Calculated properties

Within r2SCAN, scandium indium gallium sulfide (ScInGa2S6) (P31, #144) is found to have a net spin moment of 0.00 μB/atom.
Within evGW0 from r²SCAN, Mg2TlSbO6 (R3, #146) is found to have an evGW0 direct band gap of 3.99 eV.
vanadium fluoride (VF2) (P-3m1, #164) was studied in r²SCAN+U+rVV10, where its V/N equals 12.2 A^3/atom. Measurements on VF2 (P42/mnm) find a volume of 12.44 Å³/atom (diffraction).
lithium germanide (LiGe) (Cmcm, #63) was studied in r2SCAN, where its bulk modulus B_0 equals 37 GPa.
Within r2SCAN, strontium yttrium nickel hydride (SrYNiH5) (P21/m, #11) is found to have an enthalpy of formation of -0.59 eV atom⁻¹.
ZnK2GeS4 (I-42m, #121) was studied in HSE06, where its net spin moment equals 0.00 μB/atom.
Within r2SCAN, niobium copper silicide (Nb5Cu2Si) (I4/mcm, #140) is found to have a V/N of 15.9 A^3/atom.
cesium cadmium telluride (Cs4Cd3Te7) (Cm, #8) was studied in r²SCAN+rVV10, where its bulk modulus B_0 equals 16 GPa.
The (001) surface of Cd2Se3S (Cm) was studied in r²SCAN+rVV10, where its γ_surf equals 0.27 J m⁻².
Within r²SCAN+rVV10, the (100) facet of NbV2 intermetallic (Fd-3m, #227) is found to have a γ_surf of 3.06 J m⁻².
CuLa2SbSe5 (Pnma, #62) was studied in r²SCAN+rVV10, where its static ε_r equals 37.6.
Within r²SCAN+rVV10, Ti2Zr2LaBa3N8 (Pm, #6) is found to have a bulk modulus B_0 of 124 GPa.
cesium platinum tin telluride (Cs2Pt3SnTe6) (R-3m, #166) was studied in r²SCAN+rVV10, where its mass per unit volume equals 7.25 g/cm^3 and its cohesive energy (E_coh) equals 3.83 eV atom⁻¹.
InCdHgNaTe4 (I-4, #82) was studied in r2SCAN, where its V/N equals 36.7 A^3/atom.
barium gold oxide (Ba2AuO4) (I4/mmm, #139) was studied in r2SCAN, where its net spin moment equals 0.00 μB/atom.
Within r2SCAN, KInO2 (R-3m) is found to have a V/N of 14.5 A^3/atom.
Within r2SCAN, the (113) facet of LuZrHgTl5 intermetallic (P4/mmm, #123) is found to have a work function of 3.89 eV.
Within r2SCAN, HgBa2TeO6 (Fm-3m, #225) is found to have a net spin moment of 0.00 μB/atom.
lithium bismuth iodide (LiBiI4) (P2/m, #10) was studied in r²SCAN+D4, where its enthalpy of formation equals -0.80 eV atom⁻¹.
Within an optimally tuned hybrid (PBE-based), AlN (F-43m) is found to have a calculated band gap indirectness (E_dir − E_g) from the optimally tuned hybrid of 1.01 eV, a tuned short-range Fock exchange fraction α of 29.1 % and a Wannier function spread (tuning orbital) of 1.29 Å².
Within r²SCAN+rVV10, MoSe2 (P-6m2) is found to have a calculated band gap E_g of 1.00 eV. Measurements on MoSe2 (P-6m2) find an optical gap of 1.55 eV (film, 1 layer, photoluminescence peak).
MgBiSiBO6 (P21/c, #14) was studied in HSE06, where its V/N equals 10.5 A^3/atom.
HgBe4TeSe3 (P3m1) (temperature: 300) was studied in Boltzmann equation in PET-MAD, on a structure that the potential relaxed and DFT didn't, where its mean lattice thermal conductivity κ_L at 300 K (BTE, machine learning potential) equals 14.98 W/mK, its MLIP-BTE lattice thermal conductivity κ_L in the best-conducting direction at 300 K equals 20.60 W/mK, its phonon thermal conductivity κ_ph in the direction where it is lowest, from the Boltzmann equation with an ML potential at 300 K equals 3.73 W/mK, its ratio of maximum to minimum directional lattice thermal conductivity at 300 K from the Boltzmann transport equation with a machine learning interatomic potential equals 5.53, its isotopically pure mean κ_L at 300 K (MLIP, BTE) equals 18.19 W/mK and its avg. phonon linewidth/frequency (300 K, BTE, ML potential) equals 0.53 %.
vanadium molybdenum nitride (VMoN2) (P-6m2, #187) was studied in r2SCAN, where its electrical resistivity at 300 K equals 15.0 μΩ·cm.
Within Meep, on r²SCAN with the gap of HSE06, LiSrPbReO6 (R3) (gap: HSE06, wavelength: 288, period: 116, width: 35, height: 174) is found to have an ER of the wire-grid polarizer (WGP) at 288 nm of 47.4 dB and a wire-grid transmission for the passed polarisation at 288 nm of 40 %.
FeHfTe (F-43m) was studied in HSE06, where its calculated band gap E_g equals 1.80 eV.
The (11-23) facet of Sc2SiBSe (P-6m2, #187) was studied in r2SCAN, where its γ_surf equals 1.40 J m⁻².
Within r²SCAN+rVV10, AgCuB2S4 (I-4) is found to have a modulus of rigidity (G) of 45 GPa and a Young modulus of 118 GPa.
The (001) facet of Sn2TiPb4TeO13 (P21, #4) was studied in r2SCAN, where its ionization potential (IP) equals 6.59 eV.
SnTe (R3m) was studied in HSE06 with spin-orbit coupling where it matters, averaged at 300 K, over all directions, where its HSE06 mean hole effective mass m_h* equals 0.07 m_0. As measured, SnTe (Fm-3m) has a hole mass of 0.07 m_e.
CoGa4 intermetallic (R-3m, #166) was studied in r2SCAN, where its net spin moment equals 0.00 μB/atom.
Within r²SCAN, for one domain at 0 K, barium zinc oxide (Ba2Zn5O7) (Cmc21, #36) is found to have an unsigned longitudinal piezoelectric modulus d in the c direction of 1.8 pC/N.